Simulation summary

When monoclinic Te₄V (space group C2/c, #15) is calculated with r2SCAN, the computed band gap is 0.00 eV. We ran HSE06 on Ba2CuPdGe6 (space group Amm2) and found that its computed band gap is 0.00 eV. When NaLiTeO4 (space group I-4) (+0.8% uniaxial strain along [110]) is calculated with evGW0@r2SCAN, the computed band gap is 6.80 eV. When tetragonal As₅BGa₄ (space group I4̄m2, #119) is calculated with optB88-vdW, the computed band gap is 0.40 eV. When unstrained Al2Ru (Fddd) is measured, the band gap is 0.3 eV (polycrystal, 95% dense, Arrhenius fit of resistivity above 500 K). We ran N12 on tetragonal Al₂Ru (space group I4/mmm, #139) (+1.5% strain applied along the [001] axis) and found that its computed band gap is 0.00 eV. We ran HSE06 on cubic ordered VW₀.₅Mo₀.₅ (space group Fm3̄m, #225) (pressurized to 6 GPa) and found that its computed band gap is 0.00 eV. Experimentally, unstrained Co2B (I4/mcm) has a band gap of 0 eV (a metal, no gap). When Co2B (space group I4/mcm) (+1.6% biaxial strain in the (001) plane) is calculated with HSE06, the computed band gap is 0.00 eV. When hexagonal CsNaPRb (space group P6₃mc, #186) is calculated with GW (G0W0@PBE), the computed band gap is 0.87 eV. When rhombohedral As₄CdGa₄Se (space group R3m, #160) is calculated with vdW-DF3-opt1 (remark: doubtful: the gap is so narrow that the bands may be crossed or inverted), the computed band gap is 0.13 eV. We ran WC on trigonal AsGa₆N₄P (space group P3m1, #156) and found that its computed band gap is 0.00 eV. In experiments on unstrained Ag2CdGeS4 (orthorhombic), the band gap is 2.32 eV. We ran HSE06 on Ag2CdGeS4 (space group I-42m) (-2% uniaxial strain along [100]) and found that its computed band gap is 1.65 eV. When In5N2P2As (space group R3m) is calculated with r2SCAN+SOC, the computed band gap is 0.00 eV. We ran r2SCANh on trigonal Ge₇Si₃Sn₂ (space group P3m1, #156) (remark: doubtful) and found that its computed band gap is 0.18 eV. We ran HSE06 on tetragonal LuSe₈V₂Y (space group I4̄, #82) (+1.5% biaxial (001) strain at constant perpendicular cell length) and found that its computed band gap is 0.91 eV. We ran HISS+SOC on stannite Cu2CdSiTe4 (space group I-42m) (+1% biaxial strain in the (110) plane) and found that its computed band gap is 1.35 eV. When Al2Si2S3O3 (space group P1) is calculated with LAK, the computed band gap is 3.17 eV. When tetragonal AuIn₃P₂Se₂ (space group P4̄m2, #115) (using the AgIn₃P₂Se₂ cell parameters) is calculated with LDA, the computed band gap is 0.00 eV. We ran HSE06 on TiGeO4 (space group I-4m2) and found that its computed band gap is 4.02 eV. When orthorhombic AlAsGaSb (space group Pmc2₁, #26) (-0.5% isotropic strain within the (100) plane) is calculated with SCAN0, the computed band gap is 1.66 eV. When Sn6STe5 (space group P-3m1) is calculated with B3LYP, the computed band gap is 0.86 eV. We ran GW (G0W0@HSE06) on monoclinic HfS₅SeZr₂ (space group Cm, #8) and found that its computed band gap is 1.87 eV. When monoclinic ORb₂Se₂Zn₂ (space group C2/m, #12) (under uniaxial strain of +2% in the [100] direction, other dimensions fixed) is calculated with HSE06, the computed band gap is 2.90 eV. We ran MS-B86bl on tetragonal AgScTe₂ (space group P4̄2₁m, #113) and found that its computed band gap is 0.64 eV. When Ba2RuN2 (space group I4/mmm) is calculated with HSE06, the computed band gap is 0.32 eV.